When fluorite-type strontium bromide is calculated with PET-OMAD-S (machine-learned potential), the G_Hill is 10.81 GPa, the VRH Young's modulus is 28.98 GPa, the C11 is 61.08 GPa, the C12 is 14.86 GPa, the C44 is 6.14 GPa and the Hill-averaged Poisson ratio is 0.340.
We ran PBEsol on α-GeTe (R3m) (+1.5% biaxial strain in the (0001) plane) and found that its G_Hill is 26.41 GPa, its VRH Young's modulus is 65.30 GPa, its C11 is 99.14 GPa, its C12 is 15.43 GPa and its C13 is 24.18 GPa. In the lab, unstrained GeTe (R3m) shows a shear modulus of 20 GPa (resonant ultrasound spectroscopy at room temperature). In the lab, unstrained GeTe (rhombohedral, R3m) shows a Young's modulus of 58.5 GPa (ceramic, 300 K, derived from ultrasonic sound velocities).
When ordered Ga0.25Al0.75N (P-4m2, No. 115) is calculated with PBEsol, the G_Hill is 115.6 GPa, the VRH Young's modulus is 290.3 GPa, the C11 is 393.2 GPa, the C12 is 47.31 GPa and the C13 is 155.9 GPa.
We ran PET-OMAD-S (machine-learned potential) on zinc-blende gallium nitride (F-43m, No. 216) and found that its G_Hill is 100.0 GPa, its VRH Young's modulus is 253.0 GPa, its C11 is 260.4 GPa, its C12 is 138.8 GPa, its C44 is 139.6 GPa and its Hill-averaged Poisson ratio is 0.265. When it is measured, the C11 is 285 GPa (4.7 K, picosecond acoustics). When GaN (F-43m) is measured, the Young's modulus is 293 GPa (film, Berkovich nanoindentation), the C12 is 149 GPa (film, 515 nm, 295 K, surface Brillouin scattering) and the C44 is 157.7 GPa (film, 515 nm, 295 K, surface Brillouin scattering). When GaN (P63mc) is measured, the Poisson's ratio is 0.23 (biaxial strain, survey of literature data, x-ray lattice strain). When GaN (wurtzite, P63mc) is measured, the shear modulus is 121 GPa (single crystal, indentation).
We ran PET-OMAD-S (machine-learned potential) on half-Heusler RuNbSb (F-43m, No. 216) and found that its G_Hill is 61.05 GPa, its VRH Young's modulus is 163.3 GPa, its C11 is 251.5 GPa, its C12 is 125.4 GPa, its C44 is 59.76 GPa and its largest normal-mode wavenumber at the simulation cell's Brillouin-zone center is 233.6 1/cm.
We ran PET-OMAD-S (machine-learned potential) on Mo2TaB6 (R-3m, No. 166) and found that its G_Hill is 173.1 GPa, its VRH Young's modulus is 432.3 GPa, its largest normal-mode wavenumber at the simulation cell's Brillouin-zone center is 862.6 1/cm, its Hill-averaged Poisson ratio is 0.249, its polycrystalline longitudinal sound velocity is 7.497 km/s and its vt (polycrystal) is 4.335 km/s.
We ran SevenNet-0 (machine-learned potential) on ZrAlC2 (R-3m, No. 166) and found that its G_Hill is 107.1 GPa, its VRH Young's modulus is 270.0 GPa, its C11 is 421.8 GPa, its C12 is 159.7 GPa, its C13 is 86.44 GPa and its C33 is 257.8 GPa.
When Co6LuYB4 (P6/mmm, No. 191) is calculated with PET-OMAD-S (machine-learned potential), the G_Hill is 112.9 GPa, the VRH Young's modulus is 287.5 GPa, the C11 is 366.2 GPa, the C12 is 106.7 GPa, the C13 is 161.3 GPa and the C33 is 310.0 GPa.